DFT results

r2SCAN meta-GGA gives ScAlN2 (P4/mmm, #123) ((110)-plane biaxial strain: -0.8%) a minimum optical phonon frequency ω_min at the Γ point (imaginary modes negative) of 124.2 1/cm.

GW (G₀W₀@PBE) predicts that KMgSb (P4/nmm) has a calculated Eg of 2.0 eV.

DFT (PBEsol) gives FeRu (P4/mmm) (-1% uniaxial strain along [100]) (remark: doubtful) a DOS within ~0.2 eV of EF of 1.352 states/eV per atom, an average Fermi velocity of 4.427 10⁵ m/s, a total energy per atom referenced to zero strain of 2.007 meV per atom and a uniaxial stress (+ tensile, − compressive) of -5.294 GPa.

DFT-LDA gives WMoTe4 (P-6m2, #187) (at 2 GPa) a mean atomic volume of 23 Å³/atom.

SevenNet-l3i5 (machine-learned potential) predicts that Sr2InNbO6 (P4/mmm, #123) has a ΔEf of -2.5 eV/atom.

WC predicts that CoCu (P-6m2) (+0.8% biaxial strain in the (10-10) plane) has a total magnetic moment per atom of 0.8 μB per atom.

DFT (PBE) predicts that Li2TaNbO6 (R3, #146) has a calculated minimum vertical band gap of 4.148 eV.

PBE+D3(BJ) predicts that TiPtS4 (P2/m, #10) (remark: doubtful: the gap is so narrow that the bands may be inverted) has an electron band mass of 0.38 m_0.

r2SCAN meta-GGA predicts that LaThRu6B4 (P6/mmm, #191) ((10-10)-plane biaxial strain: -2%) has a lattice constant c of 5.987 angstrom, a theoretical density of 10.69 g/cm³, a ⟨dNN⟩ of 2.321 angstrom, a shortest Ru–neighbor distance in the first coordination shell of 2.184 angstrom, a d_max from Ru to its first coordination shell of 2.198 angstrom and a strain perpendicular to the (10-10) plane of 1.729 %.

PET-OMat-S (machine-learned potential) predicts that SiGe (P21, #4) has a ΔEf of 0.0 eV/atom.

DFT-LDA gives Ag6PAs (P-6m2) (remark: doubtful: it includes the strain energy of another functional's geometry) a ΔEf of 0.2 eV/atom.

DFT (PBEsol) predicts that BiMn2SbO6 (R3, #146) ((0001)-plane biaxial strain: +1.5%) has a mean atomic volume of 12 Å³/atom.

DFT (PBEsol) predicts that Zr2Ir (I4/mcm, #140) ((001)-plane biaxial strain: +1%) has a mean atomic volume of 20 Å³/atom.

DFT (PBEsol) predicts that Mo2SbS2 (P21/m) (-1% biaxial strain in the (001) plane) has a DOS within ~0.2 eV of EF of 0.326 states/eV per atom, a total energy per atom referenced to zero strain of 2.433 meV per atom and an average in-plane stress (tensile positive) of -1.964 GPa.

In experiments on BaSnO3 (Pm-3m), the volume is 13.87 Å³/atom (diffraction). DFT (PBE) predicts that cubic BaSnO3 (Pm-3m) (started as P4mm) has a mean atomic volume of 15 Å³/atom.

DFT (PBEsol) gives Cu2CdZnO4 (Cm, #8) a total magnetic moment per atom of 0.1 μB per atom.

WC gives Co5Cu (P-3m1) a DOS within ~0.2 eV of EF of 1.065 states/eV per atom, a spin polarization near EF of -68.92 % and a largest single-site spin moment (m_max) of 1.696 Bohr magnetons.

PET-MAD-S 1.6+D3(BJ) (machine-learned potential) predicts that Al4PAs2Sb (Cm, #8) has a B0 of 67 GPa.

DFT (PBEsol) gives MgHgZnS3 (P3m1, #156) a harmonic mean of the directional hole effective masses of 0.328 m_0.

PET-OMAD-S (machine-learned potential) gives ScBN2 (P3m1, #156) a mean atomic volume of 10 Å³/atom.

In experiments on KYS2 (R-3m), the band gap is 4.01 eV (doped, band edge in photoluminescence excitation). r2SCAN meta-GGA gives KYS2 (R-3m) a calculated Eg of 2.8 eV.

DFT (PBE) gives SrPbTiSnO6 (R3m) (-0.75% uniaxial strain along [0001]) (remark: doubtful) a harmonic mean of the directional hole effective masses of 1.350 m_0.

r2SCAN meta-GGA predicts that TaW3Mo2N6 (P3m1) (+0.8% biaxial strain in the (0001) plane) has a strain perpendicular to the (0001) plane of -0.548 %.

DFT (PBE) predicts that a freestanding sheet of TaTiS2Se2 has a DOS within ~0.2 eV of EF of 0.780 states/eV per atom.

When unstrained Si (Fd-3m) is measured, the electron mass is 0.26 mₑ (a conductivity mass). rSCAN gives 4H-Si (P63/mmc) (+2% biaxial strain in the (11-20) plane) an electron band mass of 0.31 m_0.

When unstrained HfV2O7 (Pa-3) is measured, the volume is 16.77 Å³/atom (diffraction). DFT (PBEsol) predicts that HfV2O7 (Pa-3, #205) ((111)-plane biaxial strain: +2.4%) has a mean atomic volume of 18 Å³/atom.

B3LYP gives GaAlPSb (R3m, #160) ((0001)-plane biaxial strain: -1%) a calculated minimum vertical band gap of 1.433 eV.

r2SCAN+rVV10 predicts that SbPbS2 (P63/mmc, #194) (remark: doubtful: it includes the strain energy of another functional's geometry) has a ΔEf of -0.2 eV/atom.

MACE-MPA-0 (machine-learned potential) predicts that CaBi3 (Pm-3m, #221) has a mean atomic volume of 31 Å³/atom.

GW (G₀W₀@PBE) gives ScGaN2 (R-3m) a calculated Eg of 2.6 eV.

PBE+D3(BJ) gives InGaAs2 (P-4m2, #115) (constrained to the InGaP2 lattice) (remark: without LO-TO splitting) a highest optical phonon frequency at Γ of 289 1/cm.

PET-OMat-S (machine-learned potential) predicts that RuNbO4 (Cmmm, #65) has a minimum optical phonon frequency ω_min at the Γ point (imaginary modes negative) of -93.90 1/cm.